Simulation summary

AlSc₂N₃ (space group C2/m, monoclinic), C2/m ordering, 44% unlike pairs
functional: PET-MAD-S 1.6 (machine-learned potential)
average volume per atom: 10 Å³/atom

orthorhombic SrSnO3 (space group Pnma)
functional: HSE06 hybrid DFT
calculated E_gap: 3.4 eV
observed: optical gap = 3.88 eV (orthorhombic, powder, UV-Vis reflectance)

Pt₅NiGe₃Si (space group Amm2, orthorhombic), ε_[100] = -3%, uniaxial
functional: r2SCAN meta-GGA
near-Fermi-level density of states (DOS, window half-width ≈ 0.2 eV): 0.405 states/eV per atom

TiPd₅ (space group F4̄3m, cubic)
functional: optB88-vdW
remark: doubtful: it includes the strain energy of another functional's geometry
formation enthalpy: -0.2 eV per atom

TaW₅Mo₂ (space group Pm, monoclinic), -1% (010) biaxial strain
functional: EAM (force field)
strain energy E_s: 5.144 meV atom⁻¹
average in-plane stress (tensile positive): -5.222 GPa

ScMnSi (space group P6̄2m, hexagonal), FM
functional: DFT (PBEsol)
length of lattice vector a: 6.463 Å
length of lattice vector c: 3.754 Å
density: 4.695 g/cc
mean nearest-neighbour (NN) spacing: 2.529 Å
observed: ScMnSi (Fe2P type, P-62m): a = 6.551, c = 3.861 Å (X-ray diffraction), density = 4.44 g/cm³ (X-ray density, X-ray diffraction)

NaNbN₂ (space group R3̄m, rhombohedral), +3% (0001) biaxial strain, out-of-plane dimension fixed
functional: DFT (PBEsol)
remark: doubtful
directionally averaged hole effective mass (harmonic mean): 0.300 m₀

SiSn (space group Fm-3m)
functional: DFT (PBE)
average volume per atom: 23 Å³/atom

Ge₅Sn₇ (space group Pmm2, orthorhombic)
functional: GFN1-xTB (tight binding)
shear modulus (VRH average): 18.96 GPa
Young's modulus (Voigt–Reuss–Hill average): 51.78 GPa

In5GaN6 (space group Pmm2)
functional: DFT (PBE)
distance from nitrogen to the furthest atom in its first coordination sphere: 2.201 Å

WNb (space group Pm-3m), at 8 GPa
functional: DFT (PBE)
near-Fermi-level density of states (DOS, window half-width ≈ 0.2 eV): 0.569 states/eV per atom
average band velocity magnitude at E_F: 8.387 10⁵ m/s

ordered Hf₀.₆Zr₀.₄N (space group R3̄m, rhombohedral), ε_[11̄00] = -2%, uniaxial
functional: DFT (PBEsol)
average volume per atom: 11 Å³/atom

AgAuF₄ (space group I4/mcm, tetragonal)
functional: PET-MAD-S 1.6 (machine-learned potential)
average volume per atom: 15 Å³/atom
observed: volume = 15.12 Å³/atom (diffraction)

SnGeRhVTe₆, atomically thin sheet
functional: r2SCAN meta-GGA
largest local spin magnetic moment μ_spin: 1.879 Bohr magnetons

CrFe₃ (space group R3̄m, rhombohedral)
functional: DFT (PBE)
remark: not the ground state; doubtful
magnetization M: 0.9 Bohr magnetons per atom

In₅AlP₆ (space group Pm, monoclinic), +0.5% (001) biaxial strain
functional: DFT (PBE)
length of lattice vector a: 7.235 Å
unit-cell edge length b: 4.179 Å
length of lattice vector c: 10.15 Å
density: 4.255 g/cc
mean nearest-neighbour (NN) spacing: 2.515 Å
shortest center-to-vertex distance in the In coordination polyhedron: 2.557 Å